LaIrO3 (Pnma) | Boltzmann equation in r2SCAN | relative coherence contribution to the lattice thermal conductivity at room temperature (BTE, r2SCAN) 4.99 % | r2SCAN Boltzmann-transport lattice thermal conductivity anisotropy (highest/lowest direction) at room temperature 1.25 | 300 K lattice thermal conductivity (LTC) in the lowest-κ direction from r2SCAN Boltzmann transport calculations 6.00 W/m-K | average frequency-normalised phonon linewidth at room temperature (Boltzmann transport, r2SCAN) 2.26 % | orientation-averaged phonon thermal conductivity at room temperature from r²SCAN Boltzmann transport calculations 6.65 W/m-K
Pd7Se4 (P2_12_12) | r2SCAN | volume per atom 17.6 Å³/atom
Sc2HfSe4 (Cmmm) | r2SCAN, from the Fermi surface | ⟨ω_p⟩ 3.86 eV
Pr3Rh2Sn7 (Cmmm) | r2SCAN, with independent particles | extinction coefficient κ of the film at a wavelength of 193 nm 2.29 | refractive index n of the film at 193 nm 1.20
ScMo2O6 (P2_1/c) | r2SCAN (remark: the magnetic order is undecided) | magnetic moment 0.00 μB/atom
Te2O5 (tellurium pentoxide) (P2_1) | r2SCAN | volume per atom 14.2 Å³/atom [experiment: volume = 13.85 Å³/atom (diffraction)]
Fe8Co (I4/mmm), (110) surface | r2SCAN | electron work function 4.87 eV
La3HgO(110) surface (Imma) | r2SCAN | electron work function 3.12 eV
IrGe (Pnma) | the Boltzmann equation for a metal (on r2SCAN's electron-phonon coupling, with PBEsol's spin-orbit correction) | r2SCAN electron mean free path at room temperature, including any spin-orbit correction 3.1 nm | ρ_ph(300 K) from r2SCAN with any SOC correction 41.04 μΩ·cm | r2SCAN square-wire resistivity ρ (w = 8 nm, T = 300 K, any SOC correction included) 31.2 μΩ·cm | electron transport relaxation time τ_tr at room temperature (Drude model, r2SCAN, incl. any SOC correction) 5.4 fs | resistivity anisotropy ρ_max/ρ_min 3.37 | phonon contribution to the resistivity at room temperature along the best-conducting axis 24.88 μΩ·cm
Zn2SiS4 (I-4) | B3LYP (remark: without LO-TO splitting) | highest phonon wavenumber at q = 0 (without LO–TO splitting) 510 cm^-1
CuGeSiP3 (Cm) | r2SCAN+rVV10 | modulus of rigidity (G) 60 GPa | E-modulus 150 GPa
ZrSnO3 (R-3) | r2SCAN | ΔH_f -2.68 eV per atom